wolframite-type nickel molybdate, biaxial ε<sub>∥</sub> = -2%, (001) plane / DFT (PBEsol) (remark: not the ground state) / largest on-site spin moment 1.441 μ_B / strain energy E<sub>s</sub> 7.342 meV atom⁻¹ / average of the two in-plane principal stresses (tension taken as positive) -5.861 GPa; vs experiment: unstrained NiMoO4 (C2/m): ordered moment = 1.45 μB (for Ni, 1.5 K, neutron powder diffraction)